{"compound": "Ga2 S1 Se1", "system": "two-dimensional crystal", "method": "r²SCAN", "calculated largest spacing between adjacent energy levels near the Fermi level [eV]": 2.661, "calculated energy gap between occupied and unoccupied states [eV]": 2.661}
{"compound": "Al6 As1 P3 Sb2", "space_group": "Pm", "system": "neutral Sb vacancy (site 2 of 2), calculated in a cell of 24 atoms", "method": "ωB97X", "calculated largest spacing between adjacent energy levels near the Fermi level [eV]": 4.637, "calculated energy gap between occupied and unoccupied states [eV]": 4.637, "total spin moment per cell [μB]": 1, "largest local spin magnetic moment μ_spin [μB]": 0.071}
{"compound": "Mo4 S1 Se2 Te5", "space_group": "Cm", "system": "neutral Mo vacancy (site 1 of 4), calculated in a cell of 24 atoms", "method": "r2SCANh+SOC", "calculated largest spacing between adjacent energy levels near the Fermi level [eV]": 0.227, "calculated energy gap between occupied and unoccupied states [eV]": 0.227}
{"compound": "Cd1 S4 Zn3", "space_group": "R3m", "system": "neutral S vacancy (site 1 of 4), calculated in a cell of 32 atoms", "method": "HSE", "calculated largest spacing between adjacent energy levels near the Fermi level [eV]": 2.346, "calculated energy gap between occupied and unoccupied states [eV]": 2.346, "measured": "Cd0.25Zn0.75S (alloy, P63mc): band gap 3.2 eV (film, optical absorption)"}
{"compound": "Au2 K3 Rb1 Sb2", "space_group": "Pm", "system": "neutral Rb vacancy, calculated in a cell of 32 atoms", "method": "RS-DDH", "calculated largest spacing between adjacent energy levels near the Fermi level [eV]": 1.065, "largest local spin magnetic moment μ_spin [μB]": 0.119}
{"compound": "BaMgS2O8", "space_group": "R-3", "method": "DD-r2SCANH", "calculated largest spacing between adjacent energy levels near the Fermi level [eV]": 10.55, "calculated energy gap between occupied and unoccupied states [eV]": 10.55}
{"compound": "tetragonal platinum monosulfide", "system": "C substitutional on S, 1 in every 16 substituted", "method": "HSE", "calculated largest spacing between adjacent energy levels near the Fermi level [eV]": 0.855, "calculated energy gap between occupied and unoccupied states [eV]": 0.000, "measured": "undoped PtS (P42/mmc): optical gap 0.8 eV (298 K)"}
{"compound": "Al2 Ga3 N6 Sc1", "space_group": "P4̄m2", "system": "neutral Ga vacancy (site 1 of 2), calculated in a cell of 48 atoms", "method": "HSE", "remark": "doubtful: the cell, or its vacuum, may be too small for this result", "calculated largest spacing between adjacent energy levels near the Fermi level [eV]": 1.093, "calculated energy gap between occupied and unoccupied states [eV]": 1.093, "total spin moment per cell [μB]": 1, "largest local spin magnetic moment μ_spin [μB]": 0.406}